Calculated properties

[DFT (PBEsol)] YSc3B2 in P6/mmm: calculated band gap Eg = 0.00 eV
[a calculation of effective masses (r²SCAN on HSE06's structure, without spin-orbit coupling)] orthorhombic Cd2SnO4: lowest hole effective mass in any crystal direction = 1.84 m_0, effective hole mass mh* along the direction of largest mass = 36.78 m_0, energy separation between the highest and second-highest valence bands at the VBM k-point = 0.02 eV, closest approach in energy of the next band to the lowest conduction band in the vicinity of the CBM = 2.94 eV, closest approach in energy of the top valence band to the next lower band around the VBM = 0.00 eV, absolute CBM offset between spin channels = 0.00 eV
[r²SCAN+rVV10] Sc2PBr2 in P-3m1: K = 38 GPa, rigidity modulus = 23 GPa, E = 57 GPa
[r²SCAN's bands with HSE06's correction to the gap (with spin-orbit coupling)] BeGa2Te4 in I-4: calculated fundamental gap including spin–orbit effects = 1.31 eV
[DFT (r2SCAN)] LaTiNbO6 in R3: net spin moment = 0.00 Bohr magnetons per atom
[r²SCAN+rVV10] NaSnBr3 in R3c: cell volume per atom = 32.4 Å³ per atom
[r²SCAN+rVV10] Li2SO4·H2O in P21: net spin moment = 0.00 Bohr magnetons per atom
[hybrid DFT (HSE06)] USb2O6 in C2/m: calculated smallest valence-to-conduction band separation at the same k-point = 2.60 eV
[isotropic Eliashberg theory in PBEsol] LuTe3 in Cmcm: Tc (isotropic Migdal–Eliashberg) = 0.0 K
[r²SCAN+rVV10] SrHgO2 in R-3m: cell volume per atom = 19.9 Å³ per atom; vs expt.: SrHgO2 (P3221): volume = 20.14 Å³/atom (diffraction)
[HSE06, on the structure from r²SCAN, of the electrons alone, at long wavelengths] AgC2O2 in C2/m: birefringence at the HSE06 level = 0.442, HSE06 refractive index = 1.958
[DFT (PBEsol)] LaCuGe2 in Cmcm: maximum-to-minimum directional resistivity ratio = 2.14, lowest principal resistivity ρ_min at 300 K (phonon scattering only) = 28.88 μΩ·cm, line resistivity at 8 nm linewidth and 300 K (square cross-section) = 59.3 μΩ·cm, Drude relaxation time at 300 K = 12.1 fs, ħω_p (PBEsol) = 3.38 eV, Ziman resistivity ρe-ph at T = 77 K = 6.74 μΩ·cm